Calculated properties

Within PBE, WMoO5 in Amm2 (-1.5% biaxial strain in the (100) plane, other dimensions held) is found to have a density of states within about 0.2 eV of the Fermi level of 0.332 states/eV per atom, an energy relative to the unstrained cell of 11.79 meV/atom and a mean in-plane stress, positive in tension of -9.282 GPa.
Within optB88-vdW, CuAl2-type BMo2 is found to have a density of states within about 0.2 eV of the Fermi level of 0.722 states/eV per atom.
Within PBEsol, C4Si3Ta in P3m1, trigonal is found to have a density of states within about 0.2 eV of the Fermi level of 0.300 states/eV per atom.
Within WC, BCCo in P-6m2, hexagonal is found to have a density of states within about 0.2 eV of the Fermi level of 1.038 states/eV per atom, a mean Fermi velocity of 1.902 10⁵ m/s, a spin polarisation near the Fermi level of -86.34 % and a largest spin moment on one atom of 1.554 μB.
CGeSi4 in Imm2, orthorhombic (+3% uniaxial strain along [100], other dimensions held) was studied in GFN1-xTB (tight binding), where its density of states within about 0.2 eV of the Fermi level equals 0.040 states/eV per atom, its energy relative to the unstrained cell equals 9.543 meV/atom and its uniaxial stress, positive in tension equals 5.463 GPa.
WPt in Cmmm (on the lattice of WAg) was studied in LAK, where its density of states within about 0.2 eV of the Fermi level equals 1.055 states/eV per atom and its mean Fermi velocity equals 4.891 10⁵ m/s.
Within PBE+SOC, Hg3Cd in P63/mmc (on the lattice of Ag3Cd) (remark: doubtful) is found to have a density of states within about 0.2 eV of the Fermi level of 0.282 states/eV per atom.
TiMoAl4 intermetallic in F222, orthorhombic was studied in PBE, where its density of states within about 0.2 eV of the Fermi level equals 0.941 states/eV per atom, its spin polarisation near the Fermi level equals 4.47 % and its largest spin moment on one atom equals 0.426 μB.
VW2 intermetallic in Fmmm, orthorhombic (+1.6% biaxial strain in the (001) plane, other dimensions held) was studied in r2SCAN, where its density of states within about 0.2 eV of the Fermi level equals 0.559 states/eV per atom and its mean Fermi velocity equals 6.007 10⁵ m/s.
Within WC, Cu3Au-type Ni3Pt (remark: doubtful) is found to have a density of states within about 0.2 eV of the Fermi level of 1.602 states/eV per atom and a mean Fermi velocity of 2.394 10⁵ m/s.
RuRhAl2 intermetallic in P4/mmm, tetragonal was studied in TPSS, where its density of states within about 0.2 eV of the Fermi level equals 0.417 states/eV per atom and its mean Fermi velocity equals 5.377 10⁵ m/s.
the cobalt nickel boride CoNi3B2 in Fmm2, orthorhombic (+1.5% biaxial strain in the (001) plane) was studied in LDA, where its density of states within about 0.2 eV of the Fermi level equals 0.743 states/eV per atom, its spin polarisation near the Fermi level equals -14.98 % and its largest spin moment on one atom equals 0.591 μB.
the zirconium carbide ZrC in Fm-3m, cubic (on the lattice of TaC) was studied in PBE, where its density of states within about 0.2 eV of the Fermi level equals 0.135 states/eV per atom, its shear modulus (Hill average) equals 224.6 GPa, its Young's modulus (Hill average) equals 566.6 GPa, its elastic constant C11 equals 835.6 GPa, its elastic constant C12 equals 176.5 GPa and its elastic constant C44 equals 172.9 GPa. In the lab, unstrained ZrC (Fm-3m) shows a shear modulus of 162 GPa, a C11 of 470 GPa (roughly, at room temperature, from phonon dispersion curves), a C12 of 100 GPa (roughly, at room temperature, from phonon dispersion curves) and a C44 of 160 GPa (roughly, at room temperature, from phonon dispersion curves). In the lab, unstrained ZrC (cubic, Fm-3m) shows a Young's modulus of 390 GPa (300 to 700 K).
Within PBEsol, BaCoFeAs2 in I-4m2 (-1% biaxial strain in the (001) plane) is found to have a density of states within about 0.2 eV of the Fermi level of 0.566 states/eV per atom, an energy relative to the unstrained cell of 2.038 meV/atom and a mean in-plane stress, positive in tension of -1.568 GPa.
Within LDA, KNa3Ga6 in I4mm (-3% biaxial strain in the (001) plane) (remark: doubtful: the k-mesh, or the interpolation on it, may be too coarse) is found to have a density of states within about 0.2 eV of the Fermi level of 0.087 states/eV per atom.
the tantalum tungsten selenide TaWSe4 in P-6m2, hexagonal was studied in vdW-DF-cx, where its density of states within about 0.2 eV of the Fermi level equals 0.420 states/eV per atom.